Computed values

Formula; Theory; Mean atomic volume [Å³ per atom]; experiment
chalcopyrite AgAlSe₂; MS-PBEl; 25.0; volume 23.83 Å³/atom (diffraction)